DFT results

crystal	space group	system	theory	result	measured
Zr₅MnAl₃	P6₃/mcm	-	r²SCAN	net magnetic moment 0.00 μB per atom	-
Mn2Co3NiSi2	P42/mcm	-	r²SCAN	net magnetic moment 1.33 μB per atom	-
NaMnF₄	P2₁/c	-	GGA-PBE	largest atomic moment 3.16 μB; magnetisation 0.57 T; lead of parallel spins over the best other order 0.0 meV per magnetic atom	ordered moment 3.52 μB (for Mn, 4 K, neutron powder diffraction)
AgP2O6	P2/m	-	r²SCAN	net magnetic moment 0.00 μB per atom	-
ZrMnBe	Cmcm	double counting: fixed, kelvin: 600	PBEsol+DMFT at 600 K with a fixed double counting, paramagnetic	paramagnet's gap by DMFT 0.0 eV; mass enhancement by DMFT 1.7; electronic heat capacity coefficient γ by DMFT, per formula unit 14.9 mJ/(mol K²); paramagnet's largest lasting local moment along one axis by DMFT 1.1 μB; largest instantaneous local moment along one axis by DMFT 2.36 μB	-
KFeAs₂	P2₁/m	double counting: fixed, kelvin: 600	PBEsol+DMFT at 600 K with a fixed double counting, paramagnetic	paramagnet's gap by DMFT 0.0 eV; mass enhancement by DMFT 2.5; electronic heat capacity coefficient γ by DMFT, per formula unit 20.6 mJ/(mol K²); paramagnet's largest lasting local moment along one axis by DMFT 1.3 μB; largest instantaneous local moment along one axis by DMFT 2.17 μB	-
NiO	Fm3̄m	transition: Néel	PBE force theorem	Curie-Weiss temperature by the force theorem -648 K; magnon bandwidth by the force theorem 317 meV; magnon speed by the force theorem 115.7 km/s	Curie-Weiss temperature -1310 K, highest magnon energy 117 meV (roughly, at 78 K, by inelastic neutron scattering, on a crystal with four domains)
Rb₃P₇	P4₁	-	HSE	formation energy -0.45 eV per atom	-
Cs₂AgH₃	C2/m	-	r²SCAN	density 4.01 g/cm³; cohesive energy 2.05 eV/atom	-
KMgP3O9	R3	-	r²SCAN	formation energy -2.56 eV per atom	-
BaSiF6	Fm-3m	-	PBE0	calculated least direct gap 9.82 eV; density 2.95 g/cm³	BaSiF6 (rhombohedral, R-3m): density 4.29 g/cm³
VMnGe	Pmmn	-	r²SCAN	volume 14.1 Å³ per atom	-
Ga₄(BO₃)₃F₃	P2	-	HSE	calculated band gap 6.10 eV	-
B₂AsP	I4̄2d	-	HSE	net magnetic moment 0.00 μB per atom	-
scheelite-type KReO₄	-	-	GGA-PBE	density 4.36 g/cm³; energy above competing phases -212 meV/atom; cohesive energy 5.48 eV/atom	density 4.68 g/cm³ (tetragonal)
Zr₂Ti₃Sb₄Te	P3̄m1	-	r²SCAN	largest atomic moment 0.35 μB; magnetisation 0.00 T; size of the spin polarisation at Fermi level 0.0 %; lead of parallel spins over the best other order -1 meV per magnetic atom	-